DFT results

* Eu2W3O12 (C2/c): r2SCAN+D4 lattice parameter along the a axis 7.646 angstrom, length of lattice vector b 11.353 angstrom, lattice parameter c 11.460 angstrom, angle between the a and c axes 109.31 deg
* hambergite (Be$_{2}$(BO$_{3}$)(OH)): r2SCAN+D3 (remark: of the electrons alone, at long wavelengths) index of refraction (n) 1.60, linear birefringence 0.0744 [lab value: refractive index = 1.591 (hambergite, at 589 nm, single tabulated index), size of the birefringence = 0.072 (hambergite, single crystal, at 589 nm, natural mineral)]
* tausonite (SrTiO$_{3}$): r2SCAN+D3 lattice parameter along the a axis 3.895 angstrom [lab value: a = 3.905 Å (perovskite, 298 K, cubic or pseudocubic cell)]
* FeGe(OH)6 (P1): HSE06+D3 (remark: D3 may have made this false) calculated smallest valence-to-conduction band separation at the same k-point 3.56 eV
* type-I clathrate Ba$_{4}$Cu$_{3}$Ge$_{20}$: r2SCAN0 cell volume per atom 22.4 A^3/atom [lab value: volume = 22.53 Å³/atom (diffraction)]
* Cd$_{4}$P$_{2}$I$_{3}$ (Pbca): revPBE+D3 calculated band gap 1.68 eV
* RbCuZrSe3 (Cmcm): LDA formation energy from the elements -1.16 eV atom⁻¹
* fersmite (CaNb$_{2}$O$_{6}$), on the r2SCAN structure: DD-r2SCANH with spin-orbit coupling calculated band gap 6.23 eV